Computed values

PBE gives rhombohedral Ga3ScO6 (R3) a calculated minimum direct band gap of 3.520 eV.

rev-vdW-DF2 predicts that 2H-WSSe (at p = 1 GPa) has a calculated minimum direct band gap of 1.698 eV. In the lab, WSSe (alloy, P63/mmc) shows an optical gap of 1.77 eV (1 layer, micro-photoluminescence peak).